First-principles data

| Crystal | Symmetry | Case | Method | Remark | Result | experiment |
|---|---|---|---|---|---|---|
| CdMn2ZnTe4 | R3m | - | GGA-PBE | - | lattice parameter a 4.518 Å; lattice parameter c 44.07 Å; mass density 5.104 g cm⁻³; mean NN distance 2.733 Å; shortest bond length from Zn to its first coordination sphere 2.685 Å; longest center-to-vertex distance in the Zn coordination polyhedron 2.739 Å | - |
| α-quartz-type aluminum orthophosphate | - | +0.8% biaxial strain in the (0001) plane | GGA-PBEsol | - | lattice parameter a 5.027 Å; lattice parameter c 11.01 Å; mass density 2.522 g cm⁻³; mean NN distance 1.570 Å; shortest bond length from Al to its first coordination sphere 1.744 Å; longest center-to-vertex distance in the Al coordination polyhedron 1.749 Å | unstrained AlPO4 (C8, quartz type, P3121): a = 4.92, c = 10.91 Å (form stable below 800 C); unstrained AlPO4 (trigonal, P3121): density 2.566 g/cm³ (293 K) |
| SrMgMnF6 | P-31c, trigonal | - | PBE+U | - | lattice parameter a 5.471 Å; lattice parameter c 10.41 Å | - |
| RhCo6Ni5 | P3m1, trigonal | +1.6% uniaxial strain along [0001] | GGA-PBE | - | lattice parameter a 2.522 Å; lattice parameter c 24.77 Å; mass density 9.125 g cm⁻³; mean NN distance 2.490 Å; shortest bond length from Rh to its first coordination sphere 2.522 Å; longest center-to-vertex distance in the Rh coordination polyhedron 2.655 Å | - |
| Eu3Cu3Bi4 | I-43d, cubic | - | PBE+U | - | lattice parameter a 10.24 Å | - |
| H4MgO2Cl2 | C2/m | - | r2SCAN meta-GGA | doubtful | lattice parameter a 7.325 Å; b 8.455 Å; conventional-cell β 99.36 deg | a = 7.389, b = 8.55, c = 3.649 Å (powder, on the paper's own axes) |
| CuWS3Se | P3m1, trigonal | at 3 GPa | rev-vdW-DF2 | - | lattice parameter a 3.229 Å; lattice parameter c 11.28 Å; mass density 6.887 g cm⁻³; mean NN distance 2.384 Å; mean bond length between the Cu site and its 6 nearest neighbours 2.373 Å | - |
| SnSi5C6 | P3m1, trigonal | -4.5% biaxial strain in the (0001) plane | GGA-PBE | - | lattice parameter a 3.034 Å; lattice parameter c 15.84 Å; mass density 4.354 g cm⁻³; mean NN distance 1.876 Å; shortest bond length from C to its first coordination sphere 1.833 Å; longest center-to-vertex distance in the C coordination polyhedron 2.028 Å | - |
| RuCo2NiSi8 | P2/m, monoclinic | -0.5% biaxial strain in the (001) plane | GGA-PBEsol | - | lattice parameter a 6.614 Å; b 3.782 Å; lattice parameter c 6.675 Å; mass density 5.310 g cm⁻³; mean NN distance 2.303 Å; shortest bond length from Co to its first coordination sphere 2.265 Å | - |
| α-TeO2 | P41212 | - | GGA-PBEsol | - | lattice parameter a 4.821 Å; lattice parameter c 7.447 Å; mass density 6.125 g cm⁻³; mean NN distance 1.918 Å; shortest Te–X distance (X any atom) 1.918 Å | a = 4.81, c = 7.613 Å (paratellurite, tetragonal), density 5.9 g/cm³ |
| vanadia | I4/mmm, tetragonal | at 5 GPa | r2SCAN meta-GGA | - | lattice parameter a 4.921 Å; lattice parameter c 8.519 Å; mass density 2.929 g cm⁻³; mean NN distance 1.760 Å; shortest bond length from O to its first coordination sphere 1.725 Å; longest center-to-vertex distance in the O coordination polyhedron 1.786 Å | V2O5 (Pmmn) at ambient pressure: density 3.4 g/cm³ (given as relative density) |
| Ta2WMoSe8 | P3m1 | - | PBE+D3(BJ) | - | lattice parameter a 3.353 Å; lattice parameter c 25.37 Å; mass density 8.557 g cm⁻³; mean NN distance 2.564 Å; shortest bond length from Ta to its first coordination sphere 2.581 Å; longest center-to-vertex distance in the Ta coordination polyhedron 2.582 Å | - |
| AlIn3Sb2Bi2 | Fmm2, orthorhombic | +2% uniaxial strain along [010] | GGA-PBE | - | lattice parameter a 9.575 Å; b 9.874 Å; lattice parameter c 10.05 Å; mass density 7.219 g cm⁻³; mean NN distance 2.954 Å; shortest bond length from Al to its first coordination sphere 2.843 Å | - |
| Hf2TiSiO8 | I-4m2 | - | GGA-PBEsol | - | lattice parameter a 6.671 Å; lattice parameter c 6.154 Å; mass density 6.801 g cm⁻³; mean NN distance 1.780 Å | - |
| ZrTaCN | P3m1 | -1% biaxial strain in the (0001) plane | GGA-PBE | - | lattice parameter a 3.110 Å; lattice parameter c 5.502 Å; mass density 10.74 g cm⁻³; mean NN distance 2.233 Å; shortest bond length from Zr to its first coordination sphere 2.277 Å; longest center-to-vertex distance in the Zr coordination polyhedron 2.322 Å | - |
| MoSeTe | Pm, monoclinic | - | rev-vdW-DF2 | - | lattice parameter a 5.910 Å; b 3.417 Å; lattice parameter c 13.67 Å; mass density 7.279 g cm⁻³; mean NN distance 2.605 Å; conventional-cell β 90.00 deg | - |